According to GGA-PBEsol, tetragonal Sr2TiNbO6 in P4/mmm (-2.4% biaxial strain in the (110) plane) has a lattice constant a of 3.953 Å, a lattice constant c of 7.726 Å, a density of 5.671 g/cm³, a mean distance to the nearest neighbour of 2.097 Å, a shortest distance from Ti to its first shell of neighbours of 1.913 Å and a longest distance from Ti to its first shell of neighbours of 1.977 Å.
At the GGA-PBEsol level, cubic rhenium trioxide (started as R-3c) shows a volume of 13.1 Å³/atom. Measurements on it find a volume of 13.02 Å³/atom (diffraction).
According to GGA-PBE, trigonal cadmium metaarsenate in P-31m has a calculated smallest direct gap of 2.213 eV.
At the HSE06+D4 level, monoclinic In2GaPAs2 in Cm (+1% biaxial strain in the (001) plane) (remark: doubtful: the step to a band edge, which was taken from another method's bands, may not hold here) shows a calculated band gap of 0.87 eV.
According to HSE, ScHf2TaO8 in I-4 (+3% biaxial strain in the (001) plane, other dimensions held) has a calculated smallest direct gap of 5.349 eV.
At the HSE06@PBE level, tetragonal strontium stannate in P4/mbm (-2.25% biaxial strain in the (001) plane) shows a calculated band gap of 3.25 eV. As measured, unstrained SrSnO3 (perovskite, Pnma) has an optical gap of 4.06 eV.
At the GGA-PBEsol level, monoclinic NaLi3H8N4 in C2 (remark: without LO-TO splitting) shows a highest zone-center phonon of 3395 cm-1.
According to GGA-PBEsol, HfTaC2 in R-3m has a lattice constant a of 3.195 Å, a lattice constant c of 15.71 Å, a density of 13.75 g/cm³ and a mean distance to the nearest neighbour of 2.248 Å. In the lab, Ta0.5Hf0.5C (alloy, rock salt, Fm-3m) shows a density of 13.6 g/cm³ (X-ray diffraction).
According to rev-vdW-DF2, rhombohedral magnesium metagermanate in R3m has a volume of 12.7 Å³/atom. As measured, MgGeO3 (C2/c) has a volume of 10.88 Å³/atom (293 K, diffraction).
At the PET-OMat-S (machine-learned potential) level, trigonal MgZnAsCl in P3m1 shows a volume of 27.1 Å³/atom.
According to rev-vdW-DF2, hexagonal tungsten triselenide in P6/mmm has a formation energy of 0.27 eV/atom.
At the LDA level, rhombohedral ScGaAlInO6 in R3 (-1.5% uniaxial strain along [0001]) shows a calculated smallest direct gap of 3.358 eV.
According to PET-MAD-S 1.6 (machine-learned potential), orthorhombic TaWMoP3 in Amm2 (+1.2% uniaxial strain along [100]) has an energy relative to the unstrained cell of 2.249 meV/atom and a uniaxial stress, positive in tension of 4.176 GPa.
According to GGA-PBE, orthorhombic CuGaPCl in I212121 (-1.5% biaxial strain in the (001) plane) has a lattice constant a of 5.564 Å, a lattice constant b of 5.702 Å, a lattice constant c of 10.83 Å, a density of 3.859 g/cm³, a mean distance to the nearest neighbour of 2.320 Å and a shortest distance from P to its first shell of neighbours of 2.213 Å.
According to MACE-MPA-0 (machine-learned potential), orthorhombic BaSr2Ti3O9 in Cmmm (+1% biaxial strain in the (001) plane) has a volume of 12.7 Å³/atom.
At the GFN1-xTB (tight binding) level, alpha-titanium (+1% biaxial strain in the (0001) plane) shows an energy relative to the unstrained cell of 3.794 meV/atom and a mean in-plane stress, positive in tension of 2.503 GPa.